Task: estimate the MACE-MPA-0 (machine-learned potential) result for LiAu₅ (space group P2/m).
Answer: formation energy -0.2 eV/atom

Q: What does PET-OMat-S (machine-learned potential) give for Mg₂BeCd₃S₆ (space group P3m1)?
A: The G_VRH is 15.69 GPa, the Hill-averaged Young's modulus is 43.07 GPa, the elastic stiffness constant C11 is 72.92 GPa, the elastic stiffness constant C12 is 48.57 GPa, the elastic stiffness constant C13 is 39.76 GPa and the elastic stiffness constant C33 is 107.8 GPa.

In the lab, unstrained Ag2SiS3 (monoclinic, P21/c) shows a density of 4.3988 g/cm³ (calculated from X-ray cell).
Task: estimate the r²SCAN result for Ag₂SiS₃ (space group P2₁/c) (under uniaxial strain of +1% in the [010] direction).
Answer: a 6.603 Å, cell parameter along the b axis 6.715 Å, unit-cell parameter c 13.19 Å, crystallographic density Dx 4.381 g/cm3, mean NN distance 2.261 Å and minimum first-shell coordination distance d_min of Si 2.092 Å

Task: estimate the SG4 result for Zr₂SnC (space group P6₃/mmc) (in the Zr₂GeC lattice) (remark: doubtful).
Answer: density of states within about 0.2 eV of the Fermi energy 0.324 states/eV per atom

Task: estimate the GGA-PBEsol result for ZrPtSi (space group Pnma) (under uniaxial strain of +1% in the [001] direction).
Answer: strain-induced change in total energy 1.460 meV atom⁻¹ and uniaxial stress (tension positive) 2.905 GPa

Q: What does rev-vdW-DF2 give for Cu₂MoCl₆ (space group R3̄) ((0001) biaxial strain, ε = +0.75%)?
A: The net spin moment is 0.2 μ_B/atom.

Q: What does GGA-PBEsol give for BeCdHgSe₃ (space group P3m1) (remark: without LO-TO splitting)?
A: The ω_max(Γ) is 518 1/cm.

Q: What does r²SCAN give for KNbO3 (space group Amm2)?
A: The electron effective mass is 0.53 m0.

Task: estimate the SevenNet-l3i5 (machine-learned potential) result for Sc₂VAlO₆ (space group R3).
Answer: frequency of the lowest Γ-point optical mode (negative values denote imaginary frequencies) 14.93 1/cm

Q: What does GGA-PBEsol give for Y₂ScGaN₄ (space group C2/m) (in the Y₂ScInN₄ lattice)?
A: The calculated electronic band gap is 0.6 eV.

Q: What does HSE06 give for CoNi4Cu2 (space group C2/m) (remark: doubtful: the cell isn't fully relaxed)?
A: The net spin moment is 0.7 μ_B/atom.

Q: What does GGA-PBEsol give for monoclinic wolframite-type CuWO₄ (remark: not the ground state)?
A: The net spin moment is 0.2 μ_B/atom.

Task: estimate the MACE-MPA-0 (machine-learned potential) result for ScPt₂Pb (space group Cmcm).
Answer: frequency of the lowest Γ-point optical mode (negative values denote imaginary frequencies) 49.73 1/cm

Task: estimate the PBEsol+SOC result for SrPtCl₆ (space group R3̄m).
Answer: calculated electronic band gap 1.4 eV

Task: estimate the rev-vdW-DF2 result for TaMo₃Se₈ (space group P6̄m2) ((0001) biaxial strain, ε = +1.6%).
Answer: mean atomic volume 21 Å³/atom

Task: estimate the PBEsol+DMFT result for Fe₃Pd (space group Pmmn).
Answer: max. long-lived d moment (PM state) 2.555 Bohr magnetons and largest instantaneous d-shell magnetic moment 2.774 Bohr magnetons

Task: estimate the r²SCAN result for an ultrathin sheet of AgSbGa₂S₅ (biaxially strained in plane by +2%).
Answer: mean NN distance 2.396 Å, thickness between the outermost atoms 12.44 Å, minimum first-shell coordination distance d_min of Sb 2.705 Å and longest Sb–X distance (X = first-shell neighbor) 2.816 Å

Q: What does r²SCAN give for CrPt₉Cu₂ (space group P4/mmm)?
A: The net spin moment is 0.3 μ_B/atom.

In the lab, unstrained PdTe2 (P-3m1) shows a volume of 23.90 Å³/atom (113 K, diffraction).
Task: estimate the r2SCAN+SOC result for PdTe₂ (space group P3̄m1) ((101̄0) biaxial strain, ε = +3%).
Answer: mean atomic volume 26 Å³/atom

Task: estimate the N12 result for CsMgBiCl6 (space group P312) (at 3 GPa).
Answer: optical absorption threshold at 10 per micron 4.258 eV, optical reflectivity at a wavelength of 589 nm 10.80 %, refractive index n (λ = 589 nm) 1.979, k (589 nm) 0.000, refractive index n (λ = 193 nm) 1.192 and k (193 nm) 0.699

Q: What does GGA-PBEsol give for In₂AlNAs₂ (space group P3̄m1)?
A: The calculated electronic band gap is 0.0 eV.

Q: What does GGA-PBEsol give for CsB3S5 (space group P1) (-3% uniaxial strain along [100])?
A: The electron effective mass is 1.03 m0.

Task: estimate the r²SCAN result for orthorhombic Cr₂B ((001) biaxial strain, ε = +3.6%).
Answer: longest B–X distance (X = first-shell neighbor) 2.254 Å and strain along the (001) plane normal -1.873 %

Task: estimate the MACE-MPA-0 (machine-learned potential) result for Ru2Co4Cu (space group R3m).
Answer: bulk modulus 211 GPa

Q: What does SCAN give for Hf5IrIn4 (space group P4/mmm)?
A: The density of states within about 0.2 eV of the Fermi energy is 0.633 states/eV per atom.

Q: What does M06-SX give for Pb₆S₅Se (space group C2/m) (uniaxial [100] strain of +1.6%, laterally clamped)?
A: The calculated smallest direct gap is 0.980 eV.

Q: What does HSE06 give for Sc₂Rh₄GaAl (space group P4/mmm) (remark: without LO-TO splitting)?
A: The ω_max(Γ) is 374 1/cm.

Q: What does r2SCAN+D3(BJ) give for α-CF4 (space group C2/c) (+1.5% biaxial strain in the (001) plane)?
A: The strain-induced change in total energy is 0.246 meV atom⁻¹ and the mean biaxial stress (tension positive) is 0.212 GPa.

Q: What does MACE-MPA-0+D3(BJ) (machine-learned potential) give for InAlWO₆ (space group P3̄1c) ((112̄0) biaxial strain, ε = +2.4%)?
A: The mean atomic volume is 12 Å³/atom.

Task: estimate the r2SCAN+rVV10 result for Co₂In₂SnSb (space group R3m).
Answer: mean atomic volume 19 Å³/atom

Task: estimate the MACE-MPA-0 (machine-learned potential) result for Ta4TiVFe2 (space group P4/mmm).
Answer: G_VRH 69.51 GPa, Hill-averaged Young's modulus 188.1 GPa, elastic stiffness constant C11 317.6 GPa, elastic stiffness constant C12 153.1 GPa, elastic stiffness constant C13 162.9 GPa and elastic stiffness constant C33 333.9 GPa

Task: estimate the GGA-PBEsol result for V4AlGa (space group Cmmm).
Answer: formation energy -0.2 eV/atom